Computed values

Crystal & Symmetry & System & Method & Remark & Result & measured \\
\hline
Pr15SbI16O80 & C2 & - & hybrid DFT (HSE06) & 4f levels left out & calculated band gap 2.72 eV & - \\
Ag2SnTeS2 & Imm2 & (011) surface plane & r²SCAN+rVV10 & may be polar & surface formation energy 0.56 J/m2 & - \\
Ga2SiTe & I-42d & - & DFT (r2SCAN) & - & modulus of rigidity 36 GPa; modulus of elasticity 89 GPa & - \\
Cs2AgTaTe4 & Fddd & (012) surface & r²SCAN+rVV10 & perhaps lowered by a distortion & surface formation energy 0.23 J/m2 & - \\
Mg4Al3Os(HPO4)4(PO4)4·8H2O & P1 & - & DFT (r2SCAN) & - & modulus of rigidity 31 GPa; modulus of elasticity 75 GPa & - \\
Bi2(TeO3)3 & P21/c & - & r²SCAN with spin-orbit coupling & - & electronic band gap Eg at the r²SCAN+SOC level 3.23 eV & - \\
CeNi(BO3)2 & R-3 & (10-14) surface, against: water & HSE06, as a correction to r²SCAN+U & - & HSE06 ionization potential 7.44 eV; electron affinity χ calculated with HSE06 4.48 eV & - \\
Sr3Ti3O8 & P4/mmm & - & DFT (r2SCAN) & - & bulk elastic modulus 150 GPa & - \\
ScRh3Ga2 & Cmmm & - & RPBE & +1.33 eV on another face & ΔE_O* − ΔE_CO* from RPBE 1.983 eV & - \\
orthorhombic perovskite LaYO3 & - & - & r²SCAN+U, at the ground state's structure & - & estimated depth of the Ce³⁺ 5d level below the conduction band edge 0.59 eV & - \\
KInS2 & P63/mmc & - & hybrid DFT (HSE06) & - & calculated band gap 2.95 eV & - \\
La3Pd2Al9 & Imm2 & - & DFT (r2SCAN) & - & bulk elastic modulus 77 GPa & - \\
Cu7Au3 & C2/m & - & DFT (r2SCAN) & - & mean atomic volume 13.3 A^3/atom & - \\
Zn15PdO12S4 & P1 & - & DFT (r2SCAN) & - & ρ 5.38 g cm⁻³; formation energy ΔEcp relative to the most competing phases 143 meV per atom; cohesive energy 3.53 eV atom⁻¹ & - \\
Sm3GaO6 & Cmc21 & - & the free ion's multiplets & - & 300 K effective moment of the f-block ion in the free-ion limit 1.6 μB & - \\
Cu6GaO8 & Fm-3m & - & r²SCANh & - & ρ 5.28 g cm⁻³; formation energy ΔEcp relative to the most competing phases 101 meV per atom & - \\
SiTeS & C2/m & - & r²SCAN+rVV10 & - & mean atomic volume 29.9 A^3/atom & - \\
Sr7CoMn4Sb4O24 & P1 & - & hybrid DFT (HSE06) & - & mean atomic volume 12.3 A^3/atom & - \\
Ba3Ta2O8 & R-3m & (11-20) surface plane & DFT (r2SCAN) & - & surface formation energy 0.65 J/m2 & - \\
BeGeAsP & Cc & - & r²SCAN+rVV10 & - & mean atomic volume 18.5 A^3/atom & - \\
Cs12Hg11SnSb12Se36 & Cm & (11-1) surface plane & DFT (r2SCAN) & - & surface formation energy 0.13 J/m2 & - \\
AgCuHgGeTe4 & I-4 & - & DFT (r2SCAN) & - & mean atomic volume 30.4 A^3/atom & - \\
lammerite (Cu3(AsO4)2) & - & - & DFT (r2SCAN) & - & site magnetic moment (max.) 0.68 μB; magnetization 0.00 T; FM stabilisation energy against the most favourable competing order -16 meV per magnetic atom & - \\
Cd2ZnS3 & Cmc21 & - & r²SCAN+rVV10 & - & mean atomic volume 22.9 A^3/atom & - \\
SmNb2N4 & Pnma & neutral N-site vacancy, nitrogen chemical potential at its upper limit & DFT (r2SCAN) & - & ΔEf 2.48 eV & - \\
PtTe & P42/m & - & r²SCAN+rVV10 & - & bulk elastic modulus 115 GPa & - \\
SrCu2GeS4 & I-42m & - & DFT (r2SCAN) & - & mean atomic volume 20.4 A^3/atom & SrCu2GeS4 (P32): volume 20.81 Å³/atom (diffraction) \\
Fe2Al13 & P-1 & - & DFT (r2SCAN) & - & mean atomic volume 14.9 A^3/atom & - \\
beta-Ca2SiO4 & P21/c & site: Ca1 & an estimate of Eu²⁺'s light (r²SCAN+U ΔSCF and a learned potential's force constants, scaled to measurement) & - & estimated Eu²⁺ 5d–4f emission energy 2.06 eV & - \\
YAuTe2 & P3m1 & - & r²SCAN+rVV10 & with most of the surface rearranged & elongation of the Wulff polyhedron 1 & - \\
AcVO3 & Pm-3m & - & DFT (r2SCAN) & - & bulk elastic modulus 193 GPa & - \\
MgIr4B4 & P42/n & (100) surface plane & DFT (r2SCAN) & - & surface formation energy 1.29 J/m2 & - \\